Task: estimate the PBEsol result for a neutral In-on-Al antisite in AlIn3NSb3 in R3m (under +1.2% of biaxial strain in the (0001) plane (on the ordered crystal's own axes), 32-atom cell).
Answer: calculated gap between filled and empty levels 0.000 eV

Q: What does r2SCAN give for In2GaTe3 in #71?
A: The lattice constant a is 4.308 Å, the lattice constant b is 6.203 Å and the lattice constant c is 12.91 Å.

Q: What does LDA give for LaTaO4 in #13?
A: The density is 8.032 g/cm³, the mean distance to the nearest neighbour is 1.995 Å, the lattice constant a is 5.269 Å, the lattice constant b is 5.605 Å, the lattice constant c is 5.416 Å and the β of the conventional cell is 97.07 °.

Task: estimate the PBE result for N on the O site (site 7 of 8) in ordered ZrMo0.5W0.5O5 in #8 (with 5% nitrogen).
Answer: net spin moment of the cell 1 μB and largest spin moment on one atom 0.687 μB

Q: What does PBEsol give for In on the Sn site in CdSnAs2 in #166 (1 out of 7)?
A: The lattice constant a is 3.979 Å, the lattice constant c is 19.52 Å, the mean distance from the doped site to its 6 nearest neighbours is 2.819 Å and the change in volume per atom is -0.170 %.

Task: estimate the PBEsol result for S on the N site (site 3 of 4) in Sc5InN6 in #10 (1 out of 12) (remark: doubtful: it includes the strain energy of another functional's geometry).
Answer: substitution energy 1.2 eV

Q: What does r2SCAN give for Mg2AlInP2O10 in P21?
A: The formation energy is -2.7 eV/atom.

Task: estimate the PET-MAD-S 1.6 (machine-learned potential) result for Ga2BSbP2 in #1.
Answer: longitudinal speed of sound in a polycrystal 5.881 km/s, transverse speed of sound in a polycrystal 3.572 km/s and elastic Debye temperature 440.0 K

Q: What does LDA give for Ta2NbCN2 in #38?
A: The volume is 11 Å³/atom.

Task: estimate the PET-MAD-S 1.6 (machine-learned potential) result for the (100) surface of ZrCuSiP in #129 (film thickness 7.1 Å).
Answer: surface energy 1.9 J/m2

Q: What does revPBE give for Ge on the Si site (next to 6 Mn and 3 Ta) in TaMnSi in #157 (1 out of 9)?
A: The density of states within about 0.4 eV of the Fermi level is 0.678 states/eV per atom, the spin polarisation near the Fermi level is 16.08 %, the net spin moment of the cell is 5.742 μB and the largest spin moment on one atom is 0.798 μB.

Q: What does PBE+D3 give for the (10-10) surface of AuCuSn2 in #164 (film thickness 14.7 Å) (remark: doubtful)?
A: The density of states within about 0.2 eV of the Fermi level is 0.389 states/eV per atom.

As measured, WTe2 (1T' monolayer, Pmn21) has a band gap of 0.06 eV (monolayer, film, ARPES).
Task: estimate the PBE+D3(BJ) result for WTe2 in Pmn21.
Answer: calculated band gap 0.0 eV

Q: What does PBEsol give for Te8Se in #5?
A: The volume is 31 Å³/atom.

Q: What does PW91 give for a film, in (001) orientation, of TiAl2 (thickness of about 12 Å, with substitution of the outermost Al by Ga)?
A: The density of states within about 0.2 eV of the Fermi level is 0.471 states/eV per atom.

Q: What does PBE give for ScIn2Al3N6 in #8?
A: The mean electron effective mass is 0.24 m_e.

Q: What does PBE give for the (11-20) surface of FeCoNi in #156 (film thickness 6.3 Å)?
A: The surface energy is 2.3 J/m2.

Task: estimate the PBEsol result for ordered Ga0.5Al0.5P0.25Sb0.75 in #115.
Answer: volume 27 Å³/atom

Task: estimate the AM05 result for a neutral Sn vacancy defect in SnTe in #166 (+0.75% biaxial (0001) strain, 32-atom supercell, Te-rich conditions).
Answer: formation energy 0.4 eV

Q: What does PET-OMAD-S (machine-learned potential) give for P on the C site in GeSiCSn in #160 (1 out of 7)?
A: The substitution energy is -1.2 eV.

Task: estimate the PBE result for a film, in (100) orientation, of WP (thickness of about 11 Å, with substitution of the outermost P by C).
Answer: work function 5.0 eV

Q: What does LDA+U give for H2CuSO5 in #2?
A: The hole mass (harmonic mean over directions) is 2.140 m_e and the largest spin moment on one atom is 0.706 μB.

Task: estimate the MACE-MPA-0 (machine-learned potential) result for ordered Sn0.25Ge0.25Si0.5O2 in #5.
Answer: bulk modulus 18 GPa

Task: estimate the HSE06@PBE result for a sheet of Bi2Br3I3.
Answer: calculated band gap 3.5 eV

Q: What does HSEsol give for Bi on the Hf site (5-fold site) in HfC in #186 (1 out of 16)?
A: The calculated widest gap near the Fermi level is 0.412 eV and the calculated gap between filled and empty levels is 0.000 eV.

In the lab, bulk ZnF2 (P42/mnm) shows a band gap of 7.0 eV.
Task: estimate the r2SCAN result for the (001) surface of rutile ZnF2 in P42/mnm (4.7 Å film).
Answer: calculated smallest direct gap 4.595 eV

Q: What does PET-OMAD-S (machine-learned potential) give for Lu2Pt2BiSb in #160?
A: The lowest optical phonon at the zone centre (negative if imaginary) is 60.32 cm⁻¹.

Task: estimate the HSE06 result for a film, in (110) orientation, of ZnGeAs2 (thickness of about 8 Å, with substitution of the outermost As by Bi).
Answer: ionization energy 4.7 eV

Task: estimate the rVV10 result for the (110) surface of SnS2 in I-42d (8.7 Å film) (remark: doubtful: it includes the strain energy of another functional's geometry).
Answer: surface energy 0.6 J/m2

Q: What does PBEsol give for Cl on the Se site in SiSe2 in #72 (with 25% chlorine)?
A: The net spin moment of the cell is 1 μB and the largest spin moment on one atom is 0.225 μB.

Task: estimate the LDA result for a neutral Sn vacancy defect in Ta3SnS6 in #193 (40-atom simulation cell).
Answer: density of states within about 0.4 eV of the Fermi level 0.365 states/eV per atom

Task: estimate the RPBE result for a neutral single vacancy in Pd (27-atom simulation cell) (remark: doubtful).
Answer: density of states within about 0.4 eV of the Fermi level 1.591 states/eV per atom